DFT results

TaSiCSn in Pmm2 by r2SCAN meta-GGA => average Fermi velocity 4.025 10⁵ m/s
rhombohedral TiVCN in #160, constrained to the TiNbCN lattice by rev-vdW-DF2 => DOS near EF (about ±0.2 eV) 0.519 states/eV per atom, average Fermi velocity 3.550 10⁵ m/s
tetragonal lithium scandium niobium oxide (LiScNb2O6) in #123 by DFT (PBE) => atomic volume 12.5 A^3/atom
B2PN in P-4m2 by r2SCAN meta-GGA => atomic volume 8.7 A^3/atom
CuAl2-type CrSb2 in I4/mcm, spins alternating (100) planes by revTPSS => DOS near EF (about ±0.4 eV) 0.755 states/eV per atom, largest local spin magnetic moment μ_spin 2.059 μB [experimental value: CrSb2 (orthorhombic marcasite, Pnnm): ordered moment = 1.9 μB (for Cr, neutron diffraction)]
orthorhombic Si4CGe3 in #38 by rVV10 (remark: doubtful) => DOS near EF (about ±0.2 eV) 0.123 states/eV per atom
trigonal zirconium titanium nitride (ZrTi2N3) in #164, P-3m1 atomic arrangement with 33% mixed pairs by optB86b-vdW => DOS near EF (about ±0.4 eV) 0.376 states/eV per atom
L11 PtCu, under 12 GPa by LAK => atomic volume 13.5 A^3/atom
monoclinic PbSi2N4 in #9 by DFT (PBE) => frequency of the lowest Γ-point optical mode (negative values denote imaginary frequencies) 74.64 cm-1
tetragonal PtFe3 intermetallic in #123 by DFT (PBEsol) => DOS near EF (about ±0.2 eV) 0.902 states/eV per atom, near-EF spin polarization -58.40 %, largest local spin magnetic moment μ_spin 2.792 μB [experimental value: PtFe3 (Pm-3m): ordered moment = 2.7 μB (for Fe)]
monoclinic tantalum molybdenum nitride (TaMo5N6) in #12, +3% (001) biaxial strain by MACE-MPA-0 (machine-learned potential) => atomic volume 10.6 A^3/atom
gamma-MoC in #187, uniaxial [0001] strain of +1%, laterally clamped by MACE-MPA-0 (machine-learned potential) (remark: without LO-TO splitting) => top zone-centre optical mode 494 cm-1